AM05 run on WGa12 (space group Im-3) finished: V/N = 16.4 Å^3/atom
DFT-PBEsol run on Pb3CdSSe3 (space group Cm) finished: V/N = 26.1 Å^3/atom
hybrid DFT (HSE06) run on Pb2SnS3 (space group Pmmn), -0.5% biaxial strain in the (001) plane finished: V/N = 26.5 Å^3/atom
GAM run on Ca1 Cr1 O6 Sn1 Sr1 (space group F4̄3m) finished: V/N = 12.6 Å^3/atom
MACE-MPA-0 (machine-learned potential) run on Ba2LaSbO6 (space group P4/mmm) finished: V/N = 17.1 Å^3/atom
EAM (force field) run on Co5 Fe2 Ni5 (space group C2/m) finished: V/N = 11.1 Å^3/atom
rSCAN run on fcc Ru, -1% biaxial strain in the (111) plane finished: V/N = 13.4 Å^3/atom [experiment: unstrained Ru (P63/mmc): volume = 13.57 Å³/atom (diffraction)]
DFT (r2SCAN) run on Mg1 Pd2 Zn1 (space group Fm3̄m) finished: V/N = 14.7 Å^3/atom